DFT results

We ran r²SCAN on NbTiCP in P-6m2 and found that its lightness (L*) is 77, its a* (CIELAB colour) is 0.00, its b* is 4 and its CIELAB chroma C* is 4.
When FeI3O9 in P6_3 is calculated with r²SCAN, the shear modulus is 18.1 GPa, the Young's modulus is 46.2 GPa, the ν is 0.27, the theoretical density is 4.93 g/cc, the bulk modulus under hydrostatic loading is 30.8 GPa and the universal elastic anisotropy (A_U) is 1.4. Experiment gives FeI3O9 (P63) a bulk modulus of 55 GPa (synchrotron powder X-ray diffraction). Experiment gives FeI3O9 (phase not stated) a density of 4.8 g/cm³ (293 K).
When C15H15ClN4O4 in P-1 is calculated with r2SCAN+rVV10, the calculated direct gap E_g^dir is 1.51 eV.
When AgLaBaSe2S in Cmcm is calculated with r2SCAN+rVV10 shifted to the HSE06 gap, the long-wavelength refractive index is 2.51, the electronic part of the relative permittivity (ε_el) is 6.31, the optical constant n at 589 nm is 2.69, the birefringence in the long-wavelength limit is 0.050, the birefringence (λ = 589 nm) is 0.056 and the direct absorption onset at α = 1 μm⁻¹ is 2.89 eV.
When LiMoO6P in P2_1/c is calculated with r²SCAN, the m* of holes at 8° from the a-axis is 4.2 mₑ, the m_h* (8° from c*) is 9.4 mₑ and the hole effective mass along the b axis is 17 mₑ.
We ran r²SCAN on CoEuOSe in P6_3mc and found that its density of electronic states at ε_F is 0.35 per eV per atom.
When BaPt3Ag2 in P6/mmm is calculated with r²SCAN, the ħω_p is 3.93 eV, the RMS Fermi velocity is 6.35 ×10⁵ m/s, the resistivity–mean free path product (ρλ) is 21.4 ×10⁻¹⁶ Ω m², the smallest principal plasma frequency is 3.52 eV, the highest plasma frequency ω_p in any direction is 4.12 eV and the best-axis ρλ is 19.0 ×10⁻¹⁶ Ω m².
We ran r²SCAN on Pd4Ca2GeAs3 in P-4m2 and found that its maximum ρλ over the transport axes is 17.6 ×10⁻¹⁶ Ω m².
When Ag2CuHgCl6 in P1 is calculated with r2SCAN+rVV10, the energy above hull (E_hull) is 36 meV/atom, the E_coh is 2.64 eV atom⁻¹, the theoretical density is 5.03 g/cc and the formation energy per atom including spin-orbit coupling is -0.724 eV atom⁻¹.
We ran r²SCAN on VAuGa in C2/m and found that its density of electronic states at ε_F is 0.32 per eV per atom.
When ZnKSbS3 in P2_1/m is calculated with r2SCAN+rVV10, the n(Sb 5p) per atom summed over filled states is 2.3, the n(S 3p) per atom summed over filled states is 4.9 and the occupied S 3p band centre relative to the VBM is -2.16 eV.
When ScHgKF6 in P-31c is calculated with r2SCAN shifted to the HSE06 gap, the direct absorption onset at α = 1 μm⁻¹ is 5.90 eV, the calculated excess of the optical onset over the energy gap is 0.51 eV, the direct absorption onset at α = 10 μm⁻¹ is 6.82 eV, the linear absorption coefficient (direct transitions, 589 nm) is 0.00 per μm and the ideal solar cell efficiency η (thickness L = 0.5 μm, direct absorption) is 0.0 %.